We ran DFT-HSE06 on substitutional Ru on the Sn site (Ru_{Sn}) in Sr2PbO4-type dicadmium stannate (substituted fraction x = 1/4) (remark: doubtful: differences from other cells or methods may come from unequal k-meshes, smearings or other settings) and found that its maximum local spin moment is 1.345 μ_B. We ran PBEsol+SOC on pyrochlore gadolinium stannate (remark: doubtful) and found that its maximum local spin moment is 6.741 μ_B and its largest single-atom μ_orb (magnitude) is 0.017 μ_B. Experiment gives it an ordered moment of 6 μB (pyrochlore, for Gd, 0.1 K, powder neutron diffraction). When K6Fe2O5 in Cm is calculated with HLE16, the maximum local spin moment is 3.454 μ_B. When an ultrathin sheet of neptunium(III) iodide in Cmcm, no. 63 (layer count 1) is calculated with HSE06+D3(BJ), the maximum local spin moment is 3.877 μ_B. When Mg15BiTe16 (magnesium bismuth telluride) in I-43m, no. 217 is calculated with PBEsol+SOC (remark: doubtful), the maximum local spin moment is 0.080 μ_B and the largest single-atom μ_orb (magnitude) is 0.135 μ_B. When dicesium manganese tetrachloride in C2/m, no. 12 is calculated with DFT-PBEsol, the maximum local spin moment is 4.337 μ_B. As measured, Cs2MnCl4 (α (low-temperature, K2NiF4 type), I4/mmm) has an ordered moment of 4.9 μB (for Mn, 4.2 K, neutron diffraction). We ran HISS on TiCr2Te5S in Cm, no. 8 and found that its maximum local spin moment is 3.405 μ_B. We ran TASK on a film with its surfaces parallel to the (001) planes of In2HfO5 (indium hafnium oxide) (thickness ≈ 11 Å, indices referred to the ordered cell, V substituted for the outermost In) and found that its maximum local spin moment is 1.933 μ_B. When the (110) surface plane of CoCr2Se4 (cobalt chromium selenide) in C2/m, no. 12 (6.8 Å thick layer) is calculated with HISS, the maximum local spin moment is 3.300 μ_B. When Sr2MnTeO6 in I4/m is calculated with optPBE-vdW (remark: not the ground state), the maximum local spin moment is 4.369 μ_B. When a neutral Sr monovacancy (V_{Sr}) in SrAg2SeTe in P3m1, no. 156 (30 atoms/cell) is calculated with DFT-PBEsol, the maximum local spin moment is 0.003 μ_B. We ran HISS on the (110) surface of K2NiO2 in I4/mmm (11.1 Å film) and found that its maximum local spin moment is 1.516 μ_B. We ran DFT-r2SCAN on the (11-20) surface of CsReF6 in R-3 (8.0 Å film) and found that its maximum local spin moment is 1.091 μ_B. We ran r2SCAN+rVV10 on the (11-20) surface of KIrF6 in R-3m (3.8 Å film) and found that its maximum local spin moment is 1.063 μ_B. We ran DFT-r2SCAN on a film with its surfaces parallel to the (001) planes of iron difluoride (thickness ≈ 10 Å) (remark: not the ground state) and found that its maximum local spin moment is 3.711 μ_B. When substitutional Te on the I site (Te_{I}) in calcium diiodide in R-3m, no. 166 (substituted fraction x = 1/24) is calculated with DFT-r2SCAN (remark: doubtful: differences from other cells or methods may come from unequal k-meshes, smearings or other settings), the maximum local spin moment is 0.604 μ_B. When KNaRu2O6 in C2/c is calculated with DFT-HSE06 (remark: not the ground state), the maximum local spin moment is 0.495 μ_B. When the (100) surface plane of perovskite InCrO3 (10.7 Å thick layer) is calculated with DFT-PBEsol (remark: not the ground state), the maximum local spin moment is 2.456 μ_B. We ran DFT-r2SCAN on Ag2MnCl5 (silver manganese chloride) in P1, no. 1 and found that its maximum local spin moment is 3.756 μ_B. We ran DFT-r2SCAN on substitutional Cu on the Mn site (Cu_{Mn}) (7-fold site) in LaMn3Ge2 (lanthanum manganese germanide) in P6_3/mmc, no. 194 (doped with 16.7% copper) and found that its maximum local spin moment is 4.130 μ_B. When Ni3V2O8 in Cmce is calculated with BLYP, the maximum local spin moment is 1.520 μ_B. In experiments on Ni3V2O8 (Cmce), the ordered moment is 2.4 μB (single crystal, for Ni, 0.1 K, single-crystal neutron diffraction). We ran DFT (LDA) on MgMnTeSe in Pmm2, no. 25 and found that its maximum local spin moment is 4.080 μ_B and its mixing enthalpy with respect to P-4m2 MgMnTe2 and P-4m2 MgMnSe2 is 12.49 meV/atom. When a neutral B vacancy in NaSr3Be3B3O9F4 in R3m (46-atom cell) is calculated with DFT-r2SCAN, the maximum local spin moment is 0.849 μ_B. We ran DFT-r2SCAN on Cd4MnSe4Te in I-4, no. 82 and found that its maximum local spin moment is 4.453 μ_B.